First-principles data

rhombohedral MoV6 (R-3, rhombohedral) (-1.5% isotropic strain within the (0001) plane) was studied in MACE-MPA-0 (machine-learned potential), where its volume equals 13.6 Å³/atom. rhombohedral ZrHfCO (R3m, rhombohedral) was studied in SevenNet-0 (machine-learned potential), where its volume equals 12.6 Å³/atom. Within LDA, cubic PtTiSi (F-43m, cubic) is found to have a volume of 16.2 Å³/atom. orthorhombic Bi2SnSr2 (Cmc21, orthorhombic) was studied in r2SCAN0, where its volume equals 36.3 Å³/atom. Fr2Ga2Sb2O (C2/m) was studied in r2SCAN+D3(BJ), where its volume equals 31.3 Å³/atom. Within PBEsol, trigonal Al2GaP3 (P3m1, trigonal) (under 4 GPa) is found to have a volume of 19.5 Å³/atom. Within rigid-ion Morse (force field), tetragonal ZrBa2GeO6 (P4/mmm, tetragonal) is found to have a volume of 13.5 Å³/atom. Within PBEsol, tetragonal HfCs2Br5I (I4mm, tetragonal) (uniaxially strained by +1% along [110]) is found to have a volume of 36.6 Å³/atom. Within SCAN, tetragonal ordered Ta1.5Nb0.5Mo (P4/mmm, tetragonal) is found to have a volume of 16.8 Å³/atom. Within vdW-DF3-opt1, SrBaSi (P42/mmc) is found to have a volume of 38.1 Å³/atom. monoclinic Al2GaBP4 (Pm, monoclinic) was studied in LDA, where its volume equals 17.6 Å³/atom. Within PET-OMAD-S (machine-learned potential), ZrHfAg (P4/nmm) is found to have a volume of 20.2 Å³/atom. Within rVV10, tetragonal Ag2Zr (I4/mmm, tetragonal) is found to have a volume of 19.6 Å³/atom. Within MACE-MPA-0 (machine-learned potential), Cu2GaAlS4 (I-42m) is found to have a volume of 19.0 Å³/atom. trigonal Zr3Se4Te2 (P-3m1, trigonal) was studied in r2SCAN+rVV10, where its volume equals 27.4 Å³/atom. Within r²SCAN, wurtzite boron monophosphide (-1% isotropic strain within the (0001) plane) is found to have a volume of 11.4 Å³/atom. Experimentally, unstrained BP (F-43m) has a volume of 11.77 Å³/atom (diffraction). orthorhombic Ru4Sr2Si3Ge (Amm2, orthorhombic) (under 10 GPa) was studied in PBEsol, where its volume equals 16.5 Å³/atom. Within HSE06, orthorhombic CsHO (Cmc21, orthorhombic) (-3% isotropic strain within the (001) plane) is found to have a volume of 18.7 Å³/atom. Within PBEsol, corundum divanadium trioxide (R-3c, rhombohedral) (-1% isotropic strain within the (10-10) plane) is found to have a volume of 9.3 Å³/atom. When unstrained V2O3 (R-3c) is measured, the volume is 9.91 Å³/atom (diffraction). Within r²SCAN, cubic MoTa (Fd-3m, cubic) is found to have a volume of 16.6 Å³/atom. tetragonal PbHgCu2S4 (I-42m, tetragonal) (under 3 GPa) was studied in r²SCAN, where its volume equals 21.3 Å³/atom. Cd4SSe2Te (P-4m2) (at 6 GPa) was studied in WC, where its volume equals 26.5 Å³/atom. Within PET-MAD-S 1.6+D3(BJ) (machine-learned potential), cubic Sr2AlNbO6 (strontium aluminum niobate) (Fm-3m, cubic) (uniaxially strained by +1.5% along [111]) is found to have a volume of 11.8 Å³/atom. orthorhombic ScBa2O3 (Immm, orthorhombic) (uniaxially strained by -0.75% along [001]) was studied in rev-vdW-DF2, where its volume equals 18.8 Å³/atom.